Simulation summary

Task: estimate the AM05 result for YCd₂PO₆ [R3̄].
Answer: theoretical band gap 1.99 eV

Q: What does optB86b-vdW give for NbPtSi₂ [P4/nmm] (at the lattice parameters of NbNiSi₂)?
A: The theoretical band gap is 0.00 eV.

Q: What does r2SCAN give for In₆LuScO₂ [Fm3̄m]?
A: The theoretical band gap is 0.00 eV.

Task: estimate the N12-SX result for MoCu₃ [P4/mmm].
Answer: theoretical band gap 0.00 eV

Q: What does HSE06 give for BaMgSbF [P4/nmm]?
A: The theoretical band gap is 1.77 eV.

Q: What does HSE06 give for BaCu₂VS₄ [I222] (remark: doubtful)?
A: The theoretical band gap is 1.04 eV.

Task: estimate the HSE06+D3(BJ) result for HfZrTiS₆ [P312].
Answer: theoretical band gap 1.07 eV

Q: What does HSE06 give for ZrPtGa [P6₃/mmc] (under uniaxial strain of +1.5% in the [112̄0] direction)?
A: The theoretical band gap is 0.00 eV.

Measurements on GeSe (Pnma) find a band gap of 1.2 eV (optical).
Q: What does HSEsol give for GeSe [R3̄m]?
A: The theoretical band gap is 0.20 eV.

Q: What does r2SCAN give for OsGa₃ [P4₂/mnm]?
A: The theoretical band gap is 0.89 eV.

Task: estimate the HSE06+D3(BJ) result for ordered SbSeI₀.₂₅Cl₀.₇₅ [Cm].
Answer: theoretical band gap 0.97 eV

Experimentally, unstrained Ag2ZnSiS4 (monoclinic, Pc) has a band gap of 3.28 eV (direct).
Q: What does B1WC give for Ag2ZnSiS4 [Pmn21] (-2% biaxial strain in the (001) plane)?
A: The theoretical band gap is 2.48 eV.

Task: estimate the r2SCANh result for cubic antiperovskite Sr₃GeO [Pm3̄m].
Answer: theoretical band gap 0.43 eV

Task: estimate the vdW-DF2 result for W₂MoPd [P4/mmm].
Answer: theoretical band gap 0.00 eV

Task: estimate the DD-RSH-CAM result for RbMgH₂F [P4/mmm] (under uniaxial strain of +0.75% in the [110] direction).
Answer: theoretical band gap 5.47 eV

Q: What does GW (G₀W₀@PBEsol) give for Rb₂YScSe₄ [P2/m] (under uniaxial strain of +2.4% in the [001] direction, other dimensions fixed)?
A: The theoretical band gap is 3.02 eV.

Q: What does HSE06 give for CuPO₄ [I4̄]?
A: The theoretical band gap is 1.68 eV.

Q: What does r2SCAN give for Ag₄Si [Cmmm]?
A: The theoretical band gap is 0.00 eV.

Task: estimate the HSE03 result for LaBiFeAlO₆ [R3] (remark: not the ground state).
Answer: theoretical band gap 2.86 eV

Measurements on unstrained HfN (Fm-3m) find a band gap of 0 eV (a metal, no gap).
Q: What does optB88-vdW give for rock-salt HfN (sheared by +5.4% between the [110] and [001] axes)?
A: The theoretical band gap is 0.00 eV.

Q: What does LDA give for Cu₂CdSiSe₄ [Pmn2₁] (sheared by +6.75% between the [100] and [001] axes)?
A: The theoretical band gap is 0.16 eV.

In experiments on unstrained MoB (α, I41/amd), the band gap is 0 eV (metallic, no gap).
Q: What does PBEsol give for MoB [I4₁/amd] ((100) biaxial strain, ε = -0.8%)?
A: The theoretical band gap is 0.00 eV.

Task: estimate the HSEsol result for ordered InP₀.₈As₀.₂ [Imm2].
Answer: theoretical band gap 1.04 eV

Task: estimate the HISS result for SrMgAl [P4/nmm].
Answer: theoretical band gap 0.00 eV

Q: What does N12 give for PbSiO4 [Cmmm]?
A: The theoretical band gap is 0.28 eV.

Task: estimate the LDA result for IrN2 [P21/c] (+2.4% biaxial strain in the (010) plane, other dimensions held).
Answer: theoretical band gap 0.22 eV

Task: estimate the RS-DDH result for ordered LaTa₀.₅Nb₀.₅S₄ [C2].
Answer: theoretical band gap 1.22 eV

Q: What does r2SCAN give for Al3B2As5 [R3m] (-2.4% biaxial strain in the (10-10) plane)?
A: The theoretical band gap is 0.56 eV.

Task: estimate the r2SCANh result for Sr₂CaGaN₃ [P4/mmm].
Answer: theoretical band gap 0.43 eV

In experiments on SnS (Pnma), the band gap is 1.09 eV (orthorhombic (GeS-type, Pnma), single crystal, 300 K, optical absorption).
Q: What does HSEsol give for alpha-SnS [Pnma]?
A: The theoretical band gap is 1.31 eV.

Q: What does HSE06 give for ordered Ga₀.₂₅Al₀.₇₅As₀.₇₅P₀.₂₅ [R3m]?
A: The theoretical band gap is 2.04 eV.

Q: What does HSE06 give for Pb₂Si [I4̄m2]?
A: The theoretical band gap is 0.00 eV.